compound, space group, case, method, remark, magnetic moment [μB/atom], measured
CaCu5-type lanthanum pentanickel, P6/mmm, -, revTPSS, -, 0.3, -
InGaCuO4, R3m, -, r²SCAN+D4, -, 0.1, -
gamma′-Fe3PdN, -, -, r2SCAN, -, 1.8, -
KV4O9, Pmn21, -, r2SCAN, -, 0.2, -
HfZr2CrN4, P4mm, -, LAK, not the ground state, 0.4, -
manganese aluminate spinel, -, -, PBEsol, -, 0.0, -
Hf3VS8, P2/m, -1% axial strain in the [010] direction, PBE+D3(BJ), -, 0.1, -
Ca2RuNbO6, I4/m, cell parameters taken from Sr2RuNbO6, revPBE, -, 0.1, -
Co4GeSi3, Pm, -, PBE, -, 0.2, -
MnFeCo, P3m1, +0.8% axial strain in the [11-20] direction, PBEsol, -, 0.1, -
Fe3NiN, Pm-3m, -, PBEsol, -, 1.5, saturation moment per atom = 1.44 μB
sodium cobalt oxide, Pmmn, +2% axial strain in the [001] direction, PBE, -, 0.5, -
MoP, F-43m, -, TPSS, -, 0.5, -
NaLaVO4, I4mm, in the ferromagnetic phase, LDA, -, 0.1, -
RuVO4, Cmmm, on the lattice of RuNbO4, AM05, -, 0.1, -
layered Li2MnO3, C2/m, -, PW91, not the ground state, 0.5, -
copper chromium disulfide, P-3m1, -, LDA, -, 0.7, -
Nd2V2O7, Fd-3m, -, PBEsol, -, 0.7, -
rutile copper(II) fluoride, P42/mnm, -, LDA (VWN), -, 0.0, -
CrMn3Zn4, P4/mmm, -, PBEsol, not the ground state, 1.4, -
L12 Fe3Ni, Pm-3m, cell parameters taken from Fe3Pt, PW91, "doubtful: the cells may be in different spin or electronic states, so their differences needn't come from the stated change", 2.0, -
Mn3PtAu2Sb3, P3m1, cell parameters taken from Mn3PtNi2Sb3, LDA, -, 1.4, -
LuCuNiO4, C2/c, -, r2SCAN, -, 0.0, -
RhCo4Ni, P3m1, +1.5% axial strain in the [1-100] direction, BLYP, -, 1.3, -
Mn6TaPtN2, P4/mmm, -, PBE, doubtful, 0.8, -
Mn3Fe2O5, R-3m, -, PBE, -, 2.2, -
Co4Cu3Al7, P3m1, +1.6% axial strain in the [11-20] direction, r2SCAN, -, 0.3, -
Co6PtNi, P4/mmm, -, PBEsol, -, 1.4, -
double perovskite Sr2FeCoO6, Fm-3m, -, LDA, -, 0.6, "SrFe0.5Co0.5O3 (alloy, Pm-3m): saturation moment per atom = 0.6 μB"
FeCoC2O6, R-3, -1.6% biaxial strain in the (0001) plane, LDA, -, 0.7, -
KNiZn3F9, P-6c2, -, PBE+U, -, 0.1, -
Cr4Tl13Sb4, I-4m2, -, PBE, -, 0.0, -